Q: What does PET-MAD-S 1.6 (machine-learned potential) give for Ga₅InSb₆ (P3m1, no. 156)?
A: The enthalpy of formation is -0.23 eV per atom.

Q: What does HSEsol give for 15R-SiC (R3m, no. 160) (+2.4% biaxial strain in the (0001) plane)?
A: The computed lowest direct band-gap energy E_dir is 4.178 eV.
In the lab, unstrained SiC (3C, F-43m) shows a smallest direct gap of 6.0 eV (298 K).

Q: What does LDA give for La₃Sn (Pm3̄m, no. 221)?
A: The elastic tensor component C44 is 33.69 GPa, the ν_VRH is 0.280, the longitudinal acoustic velocity (polycrystalline average) is 3.422 km s⁻¹, the transverse wave speed c_T in a polycrystalline solid is 1.893 km s⁻¹ and the elastic Debye temperature θ_D is 201.5 K.

Task: estimate the LDA result for ThCu₂H₂ (P6/mmm, no. 191).
Answer: density of states N(E) averaged over approximately E_F ± 0.2 eV 0.497 states/eV per atom

Task: estimate the PBEsol result for c-BN (+1.5% biaxial strain in the (111) plane).
Answer: length of lattice vector a 3.641 angstrom, density 3.417 g/cm³, mean NN distance 1.560 angstrom, minimum first-shell coordination distance d_min of N 1.560 angstrom, d_max from N to its first coordination shell 1.582 angstrom and strain along the (111) plane normal -0.242 %
In experiments on unstrained BN (cubic, F-43m), a = 3.616 Å (300 K). In experiments on unstrained BN (zincblende, F-43m), the density is 3.45 g/cm³ (experimental, not X-ray).

Q: What does PBE+D3(BJ) give for S (R3̄m, no. 166)?
A: The mean atomic volume is 16.4 Å³/atom.
Experiment gives S (Fddd) a volume of 25.52 Å³/atom (diffraction).

Task: estimate the SevenNet-0 (machine-learned potential) result for Ni₂CuSn (R3m, no. 160) (+1% biaxial strain in the (0001) plane).
Answer: E(ε) − E(0) 1.241 meV/atom and ⟨σ_∥⟩ (tension positive) 1.544 GPa

Q: What does PBE give for Ca₂SnTeO₆ (C2/m, no. 12)?
A: The hole effective mass m_h* harmonically averaged over directions is 1.100 m₀.

Q: What does PBEsol give for Pd (I4/mmm)?
A: The mean atomic volume is 14.7 Å³/atom.
Experimentally, Pd (Fm-3m) has a volume of 14.75 Å³/atom (diffraction).

Q: What does PBEsol give for ordered CuIn₀.₅Al₀.₅O₂ (R3̄m, no. 166) (+3% uniaxial strain along [0001], other dimensions held)?
A: The mean NN distance is 1.931 angstrom, the minimum first-shell coordination distance d_min of Cu is 1.879 angstrom and the d_max from Cu to its first coordination shell is 1.889 angstrom.

Q: What does PBEsol give for SiGe (Pm)?
A: The computed band-gap energy is 0.24 eV.
Measurements on Si0.5Ge0.5 (alloy, amorphous) find an optical gap of 1.45 eV (film, hydrogenated a-Si,Ge:H, about 50 at.% Ge, glow discharge, Tauc plot).

Q: What does PBEsol give for ordered Si₀.₅Sn₀.₅ (Cm, no. 8) (+2% biaxial strain in the (001) plane, other dimensions held)?
A: The mean NN distance is 2.542 angstrom, the minimum first-shell coordination distance d_min of Sn is 2.610 angstrom and the d_max from Sn to its first coordination shell is 2.847 angstrom.